Simulation summary

| Compound | Space group | Case | Method | Remark | Result | measured |
|---|---|---|---|---|---|---|
| Ag4 Cl5 Li1 | I4/m | - | SevenNet-l3i5 (machine-learned potential) | - | single-crystal elastic constant C44 8.19 GPa; Poisson's ratio (Voigt–Reuss–Hill average) 0.408; longitudinal acoustic velocity (polycrystalline average) 3.164 km s⁻¹; v_t (polycrystal) 1.250 km s⁻¹; elastic Debye temperature θ_D 151.9 K | - |
| Nb1 P2 Ta1 | Pmm2 | biaxially strained by +1.5% in the (010) plane | HSE12s | - | average volume per atom 15.8 A^3/atom | - |
| Al3 Co1 Ti2 | P4/mmm | lattice parameters set to Mn2CoAl3 values | MVS | - | DOS near E_F (about ±0.2 eV) 0.739 states/eV per atom | - |
| Al1 Ba1 Ga1 Po4 | I222 | - | r2SCAN meta-GGA | - | density 6.590 g/cm^3; mean nearest-neighbor separation 2.877 angstrom; unit-cell parameter a 6.921 angstrom; b 8.799 angstrom; lattice constant c 8.854 angstrom; average distance between Al and its 4 nearest neighbours 2.739 angstrom | - |
| InAlPSb | Pmm2 | - | GGA-PBEsol | without LO-TO splitting | maximum zone-center phonon frequency (no LO-TO splitting) 376 1/cm | - |
| Ga1 Ta3 | Pm-3n | - | HSE06 hybrid DFT | - | average volume per atom 17.2 A^3/atom | - |
| Mg1 O2 Zn1 | P-4m2 | uniaxial strain ∥ [001]: +2%, transverse dimensions constant | HSE06 hybrid DFT | - | calculated band gap 3.59 eV | Mg0.5Zn0.5O (alloy): band gap 4.5 eV (film) |
| Cl1 N2 Sr2 | C2/c | biaxially strained by -2% in the (001) plane | MACE-MPA-0 (machine-learned potential) | - | E_strain 5.008 meV/atom; mean biaxial stress (tension positive) -2.030 GPa | - |
| Au1 Ba1 In3 | I4mm | biaxially strained by +1% in the (110) plane | HSE06 hybrid DFT | - | average volume per atom 28.3 A^3/atom | - |
| Ge1 Mg1 Se2 | P6_3mc | - | r²SCAN+rVV10 | - | formation energy per atom -0.68 eV per atom | - |
| Cu1 V2 Zn1 | P4mm | lattice parameters set to V2AuCu values | MS2 | - | DOS near E_F (about ±0.2 eV) 0.980 states/eV per atom; ⟨v_F⟩ 3.282 10⁵ m/s | - |
| Cu1 Ta1 Ti1 | P4/nmm | under 3 GPa | EAM (force field) | - | average volume per atom 15.7 A^3/atom | - |
| Au1 Pt1 | Pmmn | - | HSE06 hybrid DFT | - | calculated band gap 0.00 eV | Au0.5Pt0.5 (alloy): band gap 0 eV (metallic, no gap) |
| tetragonal YC2 | I4/mmm | - | rSCAN | - | average volume per atom 13.9 A^3/atom | volume 13.95 Å³/atom (diffraction) |
| Cl4 Cu1 Li3 | R3m | - | vdW-DF2 | - | formation energy per atom -1.79 eV per atom | - |
| KCu3O2 | P-3m1 | - | GGA-PBEsol | without LO-TO splitting | maximum zone-center phonon frequency (no LO-TO splitting) 632 1/cm | - |
| As2 In5 N2 P1 | R3m | - | PET-OMAD-S (machine-learned potential) | - | bulk modulus K 72 GPa | - |
| B2 C1 La1 Rh2 | I4/mmm | - | HSE06 hybrid DFT | - | DOS near E_F (about ±0.2 eV) 0.245 states/eV per atom | - |
| CaInVF6 | P312 | -1.5% uniaxial strain along [0001] | HSE06 hybrid DFT | - | magnetization M 0.22 μB per atom | - |
| Ga7P3As4 | R3m | - | PBEsol+D3 | doubtful: it includes the strain energy of another functional's geometry | formation energy per atom -0.35 eV per atom | - |
| As1 Br2 Pb4 Sb1 | P2/m | - | GGA-PBEsol | - | average volume per atom 31.1 A^3/atom | - |
| 2H-tungsten disulphide | P6_3/mmc | [1-100] axis strained uniaxially by -1.5% | PET-OMAD-S+D3(BJ) (machine-learned potential) | - | mean phonon thermal conductivity κ_ph at a temperature of 300 K 130.6 W m-1 K-1; κ_L perpendicular to c at 300 K 192.3 W m-1 K-1; κ_ph ∥ c at 300 K 7.241 W m-1 K-1; average lattice thermal conductivity of the isotopically pure crystal at 300 K 173.0 W m-1 K-1 | unstrained WS2 (P63/mmc): thermal conductivity 53 W/(m K) (bilayer), thermal conductivity 124 W/(m K) (in the basal plane, 295 K), thermal conductivity 2.9 W/(m K) (along c, 295 K, frequency-domain thermoreflectance) |
| Zn5S2Se2Te | R3m | +1.5% biaxial strain in the (10-10) plane | GGA-PBEsol | - | lowest zone-center optical phonon frequency (negative if imaginary) 34.58 1/cm | - |
| Br1 Mg1 Sb1 Te2 | C2/m | - | GGA-PBEsol | - | calculated direct band gap 1.343 eV | - |
| Hf1 S6 Ti1 Zr1 | Cm | [010] axis strained uniaxially by -1.2% | rVV10 | - | E_strain 1.295 meV/atom; applied uniaxial stress (σ > 0 for tension) -1.593 GPa | - |
| Au1 Ti3 | P4/mmm | biaxially strained by -1% in the (001) plane | PET-OMAD-S (machine-learned potential) | - | average volume per atom 16.4 A^3/atom | unstrained Au1 Ti3 (Pm-3m): volume 17.83 Å³/atom (diffraction) |
| Ag1 Te1 Tl1 | P-6m2 | - | r2SCAN meta-GGA | - | average volume per atom 31.0 A^3/atom | Ag1 Te1 Tl1 (Pnma): volume 27.63 Å³/atom (diffraction) |
| Ge1 N4 Si1 Zn2 | Pc | - | r2SCAN meta-GGA | - | density 5.528 g/cm^3; mean nearest-neighbor separation 1.829 angstrom; unit-cell parameter a 5.105 angstrom; b 5.339 angstrom; lattice constant c 8.128 angstrom; interaxial angle β in the conventional cell 128.8 ° | - |
| defect chalcopyrite CdAl2Se4 | I-4 | - | SOGGA | - | formation energy per atom -0.71 eV per atom | - |
| Ga2 In3 P4 Sb1 | R3m | - | N12 | - | single-crystal elastic constant C44 25.86 GPa; Poisson's ratio (Voigt–Reuss–Hill average) 0.284; hardness (Vickers, empirical estimate) 5.007 GPa; longitudinal acoustic velocity (polycrystalline average) 4.720 km s⁻¹; v_t (polycrystal) 2.592 km s⁻¹; elastic Debye temperature θ_D 296.0 K | - |
| Ag1 S2 Y1 | C2/m | - | GGA-PBEsol | - | hole conductivity effective mass (directional harmonic mean) 0.435 m_0; polycrystalline shear modulus in the Voigt-Reuss-Hill approximation 22.68 GPa; Hill-averaged Young's modulus 60.17 GPa; Poisson's ratio (Voigt–Reuss–Hill average) 0.327; longitudinal acoustic velocity (polycrystalline average) 4.256 km s⁻¹; v_t (polycrystal) 2.159 km s⁻¹ | - |
| Mg2 O4 V1 | C2/m | - | GGA-PBEsol | without LO-TO splitting | maximum zone-center phonon frequency (no LO-TO splitting) 734 1/cm | - |